Simulation summary

[HSEsol] tetragonal Ag3Al4GaTe16Zn8 [P-4m2, No. 115]: volume = 29.6 Å³/atom
[r²SCAN] Au2Hf3Zr4N6 [R-3m]: density = 11.32 g/cm³, energy above competing phases = 83 meV/atom, cohesive energy = 6.78 eV/atom, states at Fermi level = 0.28 per eV per atom
[r²SCAN+rVV10] PbCdBr4 [P2/c], (011) surface: surface energy = 0.26 J/m2
[r²SCAN] ZnBe3Te4 [P63mc], (11-20) surface: surface energy = 0.35 J/m2
[r²SCAN+rVV10] monoclinic Au3Ba10I17 [P2_1/m, No. 11]: bulk modulus = 24 GPa
[HSEsol] CuMg7Hg23BS32 [Cm]: volume = 23.7 Å³/atom
[HSE06+D3] monoclinic Bi2In4S9 [P2_1/m, No. 11]: net moment = 0.00 μB/atom
[HSE06+D3] orthorhombic PbS [Pnma, No. 62]: calculated least direct gap = 1.70 eV, calculated band gap with spin-orbit coupling = 1.34 eV, density = 7.97 g/cm³, energy above competing phases = 13 meV/atom; vs lab value: PbS (Fm-3m): band gap = 0.4 eV (bulk), density = 7.61 g/cm³ (298 K); PbS (rocksalt, Fm-3m): smallest direct gap = 0.41 eV (300 K, direct)
[r²SCAN] triclinic CoLa3O12SrTi3 [P1, No. 1]: net moment = 0.03 μB/atom
[r²SCAN] hexagonal BPt2Y(11-20) surface [P6_222, No. 180]: surface energy = 1.71 J/m2
[r²SCAN] Pd2PtS [Cmcm]: shear modulus = 43 GPa, Young's modulus = 118 GPa
[r²SCAN] orthorhombic N3TiZr2 [Immm, No. 71], He interstitial (He_i) (remark: in a cell of 12 atoms): binding energy of one added He atom = -3.78 eV, volume that one added He atom takes up = 7.5 Å³
[r²SCAN+rVV10] Pt2ZnAl [I4/mmm]: shear modulus = 84 GPa, Young's modulus = 223 GPa
[HSE06] trigonal Dy2O3 [P3m1, No. 156] (remark: 4f levels left out): calculated least direct gap = 4.64 eV; vs lab value: Dy2O3 (Ia-3): band gap = 4.9 eV
[r²SCAN] β-O5PV: volume = 11.9 Å³/atom; vs lab value: volume = 11.87 Å³/atom (diffraction)
[r²SCAN] hexagonal AsBa(11-20) surface [P-62m, No. 189] (remark: may be polar): surface energy = 0.68 J/m2